Task: estimate the r2SCAN+SOC result for a P-on-Se substitution in hexagonal Pb3 Se1 Zr5 (P6₃/mcm) (site fraction 1/4) (remark: doubtful: it includes the strain energy of another functional's geometry).
Answer: substitution energy E_sub -0.35 eV

Task: estimate the N12 result for TaIrCo (P63/mmc).
Answer: volume 13.6 Å³/atom

Q: What does LDA give for tetragonal Mn1 Ta2(001) surface (I4/mmm) (19.3 Å thick layer)?
A: The workfunction is 4.56 eV.

Q: What does HSE12s give for a neutral missing Au atom (site 4 of 5) in triclinic Au5 In6 Sb4 (P1) (30 atoms/cell)?
A: The DOS near E_F (about ±0.4 eV) is 0.337 states/eV per atom.

Q: What does r²SCAN give for a W-on-Y substitution (17-fold site) in tetragonal Si3 Y1 (I4/mmm) (site fraction 1/8)?
A: The substitution energy E_sub is 4.04 eV.

Task: estimate the LDA result for orthorhombic Al2 Ba1 Sr1(110) surface (Cmcm) (13.1 Å thick layer).
Answer: workfunction 2.29 eV

Task: estimate the r²SCAN result for a (001) film of CaPd2Sn (about 11 Å thick (on the ordered crystal's own axes), with Mg for the outermost Ca).
Answer: DOS near E_F (about ±0.2 eV) 0.396 states/eV per atom

Q: What does HSEsol give for rhombohedral Ag4 In1(10-11) surface (R-3m) (7.7 Å thick layer) (remark: doubtful: it includes the strain energy of another functional's geometry)?
A: The surface formation energy is 0.79 J/m2.

Q: What does PBEsol give for trigonal Ge1 O6 Pb1 Te1 (P312)?
A: The Debye temperature derived from elastic moduli is 379.7 K.

Task: estimate the PET-OMat-S (machine-learned potential) result for neutral Se on the Sn site in trigonal Pb2 Se1 Sn1 Te2 (P3m1) (relative to the pure elements, supercell of 24 atoms).
Answer: E_f 1.68 eV

Task: estimate the PBEsol result for S substituting for Se (5-fold site) in BaBiSe3 (P-1) (1 in 18).
Answer: substitution energy E_sub -0.13 eV

Q: What does N12-SX give for CsPbCl2Br (P4/mbm)?
A: The calculated VBM–CBM gap is 2.91 eV.
As measured, CsPbCl2Br (alloy, Pnma) has a band gap of 2.88 eV.

Task: estimate the r²SCAN result for tetragonal Hf3 Mg5(110) surface (P4/mmm) (8.8 Å thick layer).
Answer: workfunction 3.76 eV

Q: What does vdW-DF3-opt1 give for the (100) surface of BaCaZnBi2 (Cmc21) (4.8 Å film) (remark: doubtful: it includes the strain energy of another functional's geometry)?
A: The surface formation energy is 0.68 J/m2.

Task: estimate the PBEsol result for the (010) surface of CoCuInBi (Pmc21) (5.5 Å film).
Answer: DOS near E_F (about ±0.2 eV) 0.662 states/eV per atom and maximum atom-resolved spin moment 0.699 Bohr magnetons

Task: estimate the r²SCAN result for a Cd-on-Cr substitution (site 1 of 4) in monoclinic Cr3 K1 S5 (C2/m) (site fraction 1/12) (remark: not the ground state).
Answer: unit-cell parameter a 19.79 Å, b-axis lattice constant 3.530 Å, lattice constant c 12.42 Å, mean dopant-site bond length (CN = 6) 2.637 Å and change in cell volume per atom 2.630 %

Task: estimate the HISS result for a sheet of GaSe2 (P-1) (4 layers).
Answer: electron effective mass m* 0.29 m0

Q: What does rVV10 give for a P-on-Se substitution (site 4 of 4) in monoclinic Ga5 In3 Se4 Te4 (Pm) (site fraction 1/8)?
A: The substitution energy E_sub is 1.19 eV.

Q: What does PBEsol give for hexagonal Pd2 Sc3 Zn3 (P-62m)?
A: The DOS near E_F (about ±0.2 eV) is 0.638 states/eV per atom, the modulus of rigidity (Hill average) is 34.16 GPa, the E_VRH is 91.53 GPa, the elastic stiffness c11 is 141.0 GPa, the elastic stiffness c12 is 77.03 GPa and the elastic stiffness c13 is 74.85 GPa.

Q: What does TM give for hexagonal Mg1 Sr5(10-10) surface (P-62m) (6.1 Å thick layer) (remark: doubtful: it includes the strain energy of another functional's geometry)?
A: The surface formation energy is 0.52 J/m2.

Task: estimate the PBEsol result for the (11-20) surface of Rh3NiAl6 (P3m1) (8.2 Å film) (remark: doubtful).
Answer: DOS near E_F (about ±0.2 eV) 0.539 states/eV per atom

Task: estimate the PBEsol result for MnPt2Ni9 (P-3m1).
Answer: elastic stiffness c13 125.2 GPa, elastic stiffness c33 401.4 GPa, elastic stiffness c44 84.56 GPa, maximum atom-resolved spin moment 3.380 Bohr magnetons, ν (Hill average) 0.304 and longitudinal wave speed c_L in a polycrystal 5.485 km s⁻¹

Q: What does HSE03 give for a Zr-on-vanadium substitution (next to 4 Al, 1 Mn and 9 V) in tetragonal Al1 Mn1 V4 (P4/mmm) (site fraction 1/16)?
A: The DOS near E_F (about ±0.4 eV) is 0.764 states/eV per atom.

Q: What does DD-PBE0 give for a Ru-on-Sr substitution in tetragonal perovskite SrHfO₃ (site fraction 1/6)?
A: The total magnetization of the cell is 4 Bohr magnetons and the maximum atom-resolved spin moment is 3.350 Bohr magnetons.